Computed values

HSE06 hybrid DFT run on ThFr₂At₆ (No. 225) finished: computed largest gap near EF = 3.559 eV, computed E_LUMO − E_HOMO = 3.559 eV
HSE06 hybrid DFT run on Bi₃Mg₄Rb (No. 123), Cs substitutional on Rb, substitution level 1/4 finished: computed largest gap near EF = 1.048 eV, computed E_LUMO − E_HOMO = 1.048 eV
Hartree-Fock run on ScCuZrSe4 (Imma), neutral O interstitial, 28-atom cell finished: computed largest gap near EF = 6.894 eV, computed E_LUMO − E_HOMO = 6.894 eV
PBEsol+U run on Ga2Te5 (I4/m), Zn substituting for Ga, 25% Zn finished: computed largest gap near EF = 0.581 eV, computed E_LUMO − E_HOMO = 0.000 eV; vs experimental value: Ga2Te5 (I4/m): smallest direct gap 1.36 eV (film, optical absorption corrected for scattering)
DFT (PBEsol) run on IrCa₄O₆ (No. 167), P substitutional on O, with 8.33% phosphorus (remark: doubtful: the moment doesn't fit the electron count, so bands are partly filled on this k-mesh) finished: computed largest gap near EF = 1.043 eV, computed E_LUMO − E_HOMO = 0.000 eV
HSE06 hybrid DFT run on HfCuScS₄ (No. 74) finished: computed largest gap near EF = 0.908 eV, computed E_LUMO − E_HOMO = 0.908 eV
HSE06 hybrid DFT run on chalcopyrite MgGeP₂, Rh substitutional on Ge, substitution level 1/8 (remark: doubtful) finished: computed largest gap near EF = 0.598 eV; vs experimental value: undoped MgGeP2 (sphalerite, F-43m): band gap 2.0 eV
HSE06+D3(BJ) run on Sn₂Hf₂S₅Se₃ (No. 156) finished: computed largest gap near EF = 1.297 eV, computed E_LUMO − E_HOMO = 1.297 eV
DFT (PBEsol) run on Al₂Mg₃Se₆ (No. 146), Zn substitutional on Mg, substitution level 1/9 finished: computed largest gap near EF = 2.053 eV, computed E_LUMO − E_HOMO = 2.053 eV
DSH run on NaHSe (No. 40), neutral Se-site vacancy, calculated in a cell of 24 atoms finished: computed largest gap near EF = 5.644 eV, computed E_LUMO − E_HOMO = 5.644 eV
WC run on SnZn₂Si₂O₈ (No. 12), neutral Zn antisite on the Si site, calculated in a cell of 26 atoms (remark: doubtful: the moment doesn't fit the electron count, so bands are partly filled on this k-mesh) finished: computed largest gap near EF = 2.247 eV, computed E_LUMO − E_HOMO = 0.000 eV
HSE06 hybrid DFT run on InYAl2N4 (P3m1), Si substituting for Al (site 1 of 2), under +3% of biaxial strain in the (0001) plane (on the ordered crystal's own axes), 1 in 8 finished: computed largest gap near EF = 2.008 eV, computed E_LUMO − E_HOMO = 0.000 eV
HSE06 hybrid DFT run on In5Ga3P8 (P1), Pb substituting for In (site 1 of 5), 1 in 10 finished: computed largest gap near EF = 1.029 eV, computed E_LUMO − E_HOMO = 0.000 eV
DFT (PBEsol) run on orthorhombic YbF₃ (remark: doubtful) finished: computed largest gap near EF = 6.773 eV, computed E_LUMO − E_HOMO = 0.000 eV
Hartree-Fock run on Al₅PSb₄ (No. 8), As substitutional on P, substitution level 1/5 finished: computed largest gap near EF = 6.630 eV, computed E_LUMO − E_HOMO = 6.630 eV
HSE06 hybrid DFT run on Ga₈P₃As₃Sb₂ (No. 38) finished: computed largest gap near EF = 1.100 eV, computed E_LUMO − E_HOMO = 1.100 eV
r2SCAN meta-GGA run on orthorhombic PbCsCl₃ (No. 62), Al substitutional on Pb, with 25% aluminum finished: computed largest gap near EF = 2.145 eV, computed E_LUMO − E_HOMO = 0.000 eV
HSE06 hybrid DFT run on MnRbO₂ (No. 2), neutral Rb-site vacancy (7-fold site), calculated in a cell of 24 atoms (remark: not the ground state) finished: computed largest gap near EF = 2.297 eV, computed E_LUMO − E_HOMO = 2.297 eV, total magnetic moment per cell = 23 Bohr magnetons, largest local spin magnetic moment μ_spin = 3.433 Bohr magnetons
HSE06 hybrid DFT run on Al₄In₃AsSb₆ (No. 160), neutral Cu interstitial, calculated in a cell of 42 atoms finished: computed largest gap near EF = 0.403 eV, computed E_LUMO − E_HOMO = 0.000 eV
DD-RSH-CAM run on Hf₃Al₂Sr₃O₁₂ (No. 146), neutral Al-site vacancy (site 1 of 2), calculated in a cell of 40 atoms (remark: doubtful) finished: computed largest gap near EF = 4.373 eV
HSE06 hybrid DFT run on h-InYO₃, Te substitutional on In, substitution level 1/6 (remark: doubtful: a missing or small moment may come from starting with too little spin, or none) finished: computed largest gap near EF = 1.420 eV, computed E_LUMO − E_HOMO = 0.000 eV, total magnetic moment per cell = 0.000 Bohr magnetons, largest local spin magnetic moment μ_spin = 0.000 Bohr magnetons; vs experimental value: undoped InYO3 (P63cm): band gap 3.8 eV (powder, diffuse reflectance edge)
N12-SX run on TiCrAgS₄ (No. 10), neutral Cr antisite on the Ti site, calculated in a cell of 28 atoms (remark: doubtful: the moment doesn't fit the electron count, so bands are partly filled on this k-mesh) finished: computed largest gap near EF = 0.760 eV, computed E_LUMO − E_HOMO = 0.000 eV, total magnetic moment per cell = 14.73 Bohr magnetons, largest local spin magnetic moment μ_spin = 2.779 Bohr magnetons
HSE06 hybrid DFT run on In2Al6As3Sb5 (R3m), neutral Al vacancy (site 4 of 6), 48-atom cell finished: computed largest gap near EF = 0.325 eV, computed E_LUMO − E_HOMO = 0.000 eV
DFT-LDA run on SnHf₂S₄Se₂ (No. 164), P substitutional on Se, substitution level 1/8 (remark: doubtful) finished: computed largest gap near EF = 0.301 eV
HSE06 hybrid DFT run on SnPb₃O₆ (No. 148), In substitutional on Pb (site 1 of 2), with 16.7% indium finished: computed largest gap near EF = 1.404 eV, computed E_LUMO − E_HOMO = 0.318 eV, total magnetic moment per cell = 1 Bohr magnetons, largest local spin magnetic moment μ_spin = 0.117 Bohr magnetons
DD-RSH-CAM run on spinel In₂CdO₄ (No. 227) finished: computed largest gap near EF = 3.644 eV, computed E_LUMO − E_HOMO = 3.644 eV
evGW@r²SCAN run on Ba3SiO5 (I4/mcm), Ru substituting for Si, 1 in 4 finished: computed largest gap near EF = 2.630 eV, computed E_LUMO − E_HOMO = 2.630 eV
DSH run on Ag₂BeSiTe₄ (No. 82) finished: computed largest gap near EF = 1.897 eV, computed E_LUMO − E_HOMO = 1.897 eV
r2SCAN meta-GGA run on Zn₆S₂Se₃Te (No. 8), neutral S antisite on the Se site (site 2 of 3), calculated in a cell of 36 atoms finished: computed largest gap near EF = 1.600 eV, computed E_LUMO − E_HOMO = 1.600 eV
DD-r²SCANH run on ZnSiO₃ (No. 62) finished: computed largest gap near EF = 7.346 eV, computed E_LUMO − E_HOMO = 7.346 eV
DD-RSH-CAM run on rhombohedral BiAlO3 (R3c), P substituting for Al, 1 in 8 finished: computed largest gap near EF = 3.477 eV, computed E_LUMO − E_HOMO = 3.477 eV
DFT (PBEsol) run on H₂CuSeO₅ (No. 2), F substitutional on O (site 5 of 5), substitution level 1/20 finished: computed largest gap near EF = 1.225 eV, computed E_LUMO − E_HOMO = 0.531 eV